Calculated properties

1. ZnWO4 (space group P2/c): r2SCAN+rVV10 formation enthalpy -2.18 eV per atom [measured: formation enthalpy = -1235 kJ/mol (298 K)]
2. Mg₂Co₃Si (magnesium cobalt silicide) (space group No. 194): r2SCAN formation enthalpy -0.20 eV per atom
3. BaBS3 (space group P1): r2SCAN formation enthalpy -1.28 eV per atom
4. Ca3CTe (space group Pm-3m): r2SCAN formation enthalpy -0.70 eV per atom
5. EuRuIn5 (space group P4/mmm): r2SCAN formation enthalpy -0.37 eV per atom
6. TiOsGe (titanium osmium germanide) (space group No. 46): r2SCAN formation enthalpy -0.58 eV per atom
7. As₃Te₄ (space group No. 166): r2SCAN+rVV10 formation enthalpy 0.07 eV per atom
8. GdSbI₆ (space group No. 146): r2SCAN+rVV10 formation enthalpy -0.98 eV per atom
9. Zr₄CN₃ (space group No. 12): r2SCAN formation enthalpy -1.74 eV per atom
10. SrZnAsF (space group No. 129): HSE06 formation enthalpy -2.03 eV per atom
11. Cs₃Hg₂MnCl₉ (cesium mercury manganese chloride) (space group No. 166): r2SCAN+rVV10 formation enthalpy -1.66 eV per atom
12. Hf₃ZrBN₃ (space group No. 221): r2SCAN formation enthalpy -1.68 eV per atom
13. Ba₈Zn₇Tc(CO₃)₈F₁₆ (space group No. 6): r2SCAN formation enthalpy -2.51 eV per atom
14. orthorhombic copper monosulfide: r2SCAN formation enthalpy -0.29 eV per atom [measured: CuS (P63/mmc): formation enthalpy = -53.1 kJ/mol (298 K)]
15. KPrMo₂O₈ (potassium praseodymium molybdenum oxide) (space group No. 82): r2SCAN formation enthalpy -2.61 eV per atom
16. aluminium chloride (AlCl₃) (space group No. 12): r2SCAN formation enthalpy -1.78 eV per atom [measured: formation enthalpy = -705.5 kJ/mol (298 K, Kubaschewski thermochemical tables)]